Calculated properties

According to PET-MAD-S 1.6 (machine-learned potential), CLLC (Cs2LiLaCl6) [#123] has a bulk modulus of 20 GPa.
According to PET-OMat-S (machine-learned potential), GaAlPBi [Pmm2] has a bulk modulus of 53 GPa.
According to MACE-MPA-0 (machine-learned potential), RhNi2Cu [Cmmm] has a bulk modulus of 196 GPa.
At the PET-OMat-S (machine-learned potential) level, yttrium scandium indium nitride (Y2Sc2InN5) [#160] shows a bulk modulus of 167 GPa.
At the PET-OMAD-S+D3(BJ) (machine-learned potential) level, ScInN2 [R-3m] shows a bulk modulus of 198 GPa.
At the optB88-vdW level, rhombohedral graphite (carbon) [#166] (initial space group C2/m) shows a bulk modulus of 156 GPa. Experimentally, C (diamond, Fd-3m) has a bulk modulus of 442 GPa.
At the GGA-PBEsol level, SiSn [P3m1] shows a bulk modulus of 62 GPa.
According to AM05, delta-tungsten mononitride has a bulk modulus of 414 GPa. When it is measured, the bulk modulus is 383 GPa.
At the GGA-PBEsol level, h-tungsten trioxide [#191] shows a bulk modulus of 186 GPa. In the lab, WO3 (P21/c) shows a bulk modulus of 27 GPa.
According to LDA, tin antimonide (SnSb7) [#160] has a bulk modulus of 47 GPa.
At the LDA level, cadmium zinc sulfide (Cd2ZnS3) [#156] shows a bulk modulus of 69 GPa.
At the SevenNet-0 (machine-learned potential) level, K4TeO5 [#2] shows a bulk modulus of 34 GPa.